DFT results

When beta-Si3N4 is calculated with HSEsol, the calculated max. energy gap near EF is 5.612 eV and the calculated highest occupied to lowest unoccupied eigenvalue gap is 5.612 eV. Experimentally, Si3N4 (amorphous) has a band gap of 5.0 eV (298 K).
When 3C-SiC [F-43m] is calculated with HSE06@PBE, the calculated max. energy gap near EF is 2.257 eV and the calculated highest occupied to lowest unoccupied eigenvalue gap is 2.257 eV. When SiC (F-43m) is measured, the band gap is 2.4 eV (3C, 300 K).
We ran DFT (LDA) on a nitrogen atom occupying an oxygen lattice site (N_O) (site 2 of 4) in NiO8ICl [R3] (on 1 of 24 sublattice sites) (remark: doubtful) and found that its calculated max. energy gap near EF is 0.435 eV.
When a neutral Mo vacancy in a sheet of MoTe4Br (36-atom cell) is calculated with DFT-PBEsol, the calculated max. energy gap near EF is 0.822 eV and the calculated highest occupied to lowest unoccupied eigenvalue gap is 0.822 eV.
We ran HSEsol on MgZnO2 [Pmc21] and found that its calculated max. energy gap near EF is 3.754 eV and its calculated highest occupied to lowest unoccupied eigenvalue gap is 3.754 eV. As measured, Mg0.5Zn0.5O (alloy) has a band gap of 4.5 eV (film).
When a neutral oxygen vacancy (V_O) (site 1 of 3) in GeTi3O8 [Immm] (cell size N_atoms = 36) is calculated with DFT-PBEsol (remark: doubtful: the moment doesn't fit the electron count, so bands are partly filled on this k-mesh), the calculated max. energy gap near EF is 1.627 eV and the calculated highest occupied to lowest unoccupied eigenvalue gap is 0.000 eV.
When ordered Mg0.375Zn0.625O [Imm2] is calculated with DFT (LDA), the calculated max. energy gap near EF is 1.657 eV and the calculated highest occupied to lowest unoccupied eigenvalue gap is 1.657 eV.
When a neutral P-on-As antisite (site 4 of 5) in Ga2Al5P2As5 [Cm] (42-atom cell) is calculated with PBE0@PBE, the calculated max. energy gap near EF is 2.514 eV and the calculated highest occupied to lowest unoccupied eigenvalue gap is 2.514 eV.
When an arsenic atom occupying a selenium lattice site (As_Se) in ordered AlSe0.5S0.5 [P-6m2] (on 1 of 8 sublattice sites) is calculated with PBE+D3(BJ), the calculated max. energy gap near EF is 0.824 eV and the calculated highest occupied to lowest unoccupied eigenvalue gap is 0.000 eV.
When a neutral antimony vacancy (V_Sb) in a sheet of BiSbSeTe2 (cell size N_atoms = 35) is calculated with hybrid DFT (HSE06), the calculated max. energy gap near EF is 1.122 eV, the calculated highest occupied to lowest unoccupied eigenvalue gap is 0.191 eV and the largest local magnetic moment (spin contribution) is 0.182 Bohr magnetons.
We ran hybrid DFT (HSE06) on ordered Mg0.5Cd0.5F2 [P4/mmm] and found that its calculated max. energy gap near EF is 6.120 eV and its calculated highest occupied to lowest unoccupied eigenvalue gap is 6.120 eV.
When an aluminum atom occupying a gallium lattice site (Al_Ga) in zinc-blende GaN (on 1 of 16 sublattice sites) is calculated with PBE0, the calculated max. energy gap near EF is 3.865 eV and the calculated highest occupied to lowest unoccupied eigenvalue gap is 3.865 eV. Experiment gives undoped GaN (sphalerite, F-43m) a band gap of 3.27 eV.
When ordered AlTa0.25Nb0.75O4 [Immm] is calculated with PBE0@PBE, the calculated max. energy gap near EF is 4.174 eV and the calculated highest occupied to lowest unoccupied eigenvalue gap is 4.174 eV.
We ran PBE+D3(BJ) on ordered WS1.5Se0.5 [P3m1] and found that its calculated max. energy gap near EF is 0.641 eV and its calculated highest occupied to lowest unoccupied eigenvalue gap is 0.641 eV.
When 9R-ZnS is calculated with DFT (LDA), the calculated max. energy gap near EF is 2.102 eV and the calculated highest occupied to lowest unoccupied eigenvalue gap is 2.102 eV. In the lab, ZnS (β (cubic)) shows a band gap of 3.6 eV (direct).
When a neutral Hf interstitial in monoclinic HfO2 [P21/c] (24-atom cell) is calculated with HSE06@PBE, the calculated max. energy gap near EF is 3.340 eV and the calculated highest occupied to lowest unoccupied eigenvalue gap is 0.832 eV. As measured, undoped HfO2 (monoclinic, P21/c) has a band gap of 5.8 eV.
When neutral antisite scandium on the indium sublattice (Sc_In) (site 3 of 3) in In3Sc4N7 [Cm] (cell size N_atoms = 42) is calculated with DFT-PBEsol, the calculated max. energy gap near EF is 0.785 eV and the calculated highest occupied to lowest unoccupied eigenvalue gap is 0.785 eV.
When neutral antisite arsenic on the gallium sublattice (As_Ga) in CuPt-ordered In0.5Ga0.5As [R3m] (cell size N_atoms = 28) is calculated with vdW-DF-C09, the calculated max. energy gap near EF is 0.459 eV and the calculated highest occupied to lowest unoccupied eigenvalue gap is 0.459 eV. When undoped In0.5Ga0.5As (alloy, F-43m) is measured, the band gap is 0.81 eV.
We ran DFT-PBE on a neutral sulfur vacancy (V_S) (site 1 of 2) in ordered MgS0.5Se0.5 [R3m] (cell size N_atoms = 32) and found that its calculated max. energy gap near EF is 1.470 eV and its calculated highest occupied to lowest unoccupied eigenvalue gap is 1.470 eV.
We ran DFT (r2SCAN) on neutral antisite sulfur on the antimony sublattice (S_Sb) in Tl3SbS3 [R3m] (cell size N_atoms = 28) and found that its calculated max. energy gap near EF is 1.105 eV and its calculated highest occupied to lowest unoccupied eigenvalue gap is 0.000 eV. Measurements on undoped Tl3SbS3 (R3m) find a band gap of 1.48 eV (direct).
We ran DFT-PBEsol on a neutral cadmium vacancy (V_Cd) in TiCdO3 [Imma] (cell size N_atoms = 40) (remark: doubtful: the moment doesn't fit the electron count, so bands are partly filled on this k-mesh) and found that its calculated max. energy gap near EF is 2.095 eV and its calculated highest occupied to lowest unoccupied eigenvalue gap is 0.000 eV. As measured, undoped TiCdO3 (phase not stated) has a band gap of 2.8 eV.
When a neutral oxygen vacancy (V_O) in spherocobaltite (CoCO3) (cell size N_atoms = 40) is calculated with hybrid DFT (HSE06) (remark: doubtful), the calculated max. energy gap near EF is 3.669 eV.
When a neutral Hf-on-Zr antisite (4-fold site) in HfZr2TiO8 [I-4] (24-atom cell) is calculated with DFT-PBEsol, the calculated max. energy gap near EF is 3.403 eV and the calculated highest occupied to lowest unoccupied eigenvalue gap is 3.403 eV.
We ran hybrid DFT (HSE06) on Ce substituting for La in hexagonal La2O3 [P-3m1] (1 in 12) (remark: doubtful) and found that its calculated max. energy gap near EF is 2.769 eV. Experiment gives undoped La2O3 (P-3m1) a band gap of 5.4 eV (single crystal, optical absorption edge).
When ordered Sc0.875In0.125N [C2/m] is calculated with DFT-PBE, the calculated max. energy gap near EF is 0.392 eV and the calculated highest occupied to lowest unoccupied eigenvalue gap is 0.392 eV.
When P substituting for O (next to 2 Ta) in Ba2ScTaO6 [Amm2] (8.33% P) is calculated with RPBE, the calculated max. energy gap near EF is 1.045 eV and the calculated highest occupied to lowest unoccupied eigenvalue gap is 0.000 eV. Measurements on undoped Ba2ScTaO6 (Fm-3m) find a band gap of 4.66 eV (powder, diffuse reflectance).
When a neutral Se-on-Te antisite (site 5 of 6) in WMo3Se2Te6 [P3m1] (36-atom cell) is calculated with PBE0@PBE, the calculated max. energy gap near EF is 1.601 eV and the calculated highest occupied to lowest unoccupied eigenvalue gap is 1.601 eV.
We ran DFT (r2SCAN) on Zn6S3SeTe2 [Pmm2] and found that its calculated max. energy gap near EF is 1.690 eV and its calculated highest occupied to lowest unoccupied eigenvalue gap is 1.690 eV.
When a neutral C vacancy (site 3 of 6) in C3Si2 [R3m] (40-atom cell) is calculated with DFT-PBE, the calculated max. energy gap near EF is 0.616 eV and the calculated highest occupied to lowest unoccupied eigenvalue gap is 0.616 eV.
When neutral antisite gallium on the aluminum sublattice (Ga_Al) (site 2 of 2) in ordered Ga0.4Al0.6P0.6As0.4 [Imm2] (cell size N_atoms = 30) is calculated with DFT-PBEsol, the calculated max. energy gap near EF is 1.435 eV and the calculated highest occupied to lowest unoccupied eigenvalue gap is 1.435 eV.
When ordered Al0.75In0.25N [Pm-3m] is calculated with hybrid DFT (HSE06), the calculated max. energy gap near EF is 3.220 eV and the calculated highest occupied to lowest unoccupied eigenvalue gap is 3.220 eV.
We ran HSE03 on a nitrogen atom occupying an oxygen lattice site (N_O) in stishovite (SiO2) (x_N = 25%) and found that its calculated max. energy gap near EF is 2.824 eV, its calculated highest occupied to lowest unoccupied eigenvalue gap is 1.962 eV, its total magnetic moment per cell is 0.997 Bohr magnetons and its largest local magnetic moment (spin contribution) is 0.605 Bohr magnetons. In experiments on undoped SiO2 (P42/mnm), the optical gap is 8.75 eV (single crystal, 290 K, optical absorption threshold).